DFT results

crystal, space group, system, theory, calculated widest band gap in the vicinity of the Fermi level [eV], calculated HOMO-LUMO energy gap ΔEHL [eV], expt.
Al2Te2ClI, "Cm, No. 8", "neutral tellurium vacancy (site 2 of 2), 36-site supercell", DFT (LDA), 1.328, 1.328, -
germanium monoselenide, "Cm, No. 8", "neutral germanium vacancy (3-fold site), 30-site supercell", DFT-r2SCAN, 0.602, 0.282, "undoped GeSe (Pnma): band gap 1.13 eV (single crystal, room-temperature absorption)"
Sn2GeSi2, P1, "Ga substituting for Sn (site 2 of 4), 1 in 12", r2SCAN+SOC, 0.396, 0.000, -
BeZnTe2, "Pmn2_1, No. 31", "substitutional antimony impurity at the tellurium site (next to 3 Be and 1 Zn), substituted fraction x = 1/16", r2SCAN+D3(BJ), 2.114, 0.000, -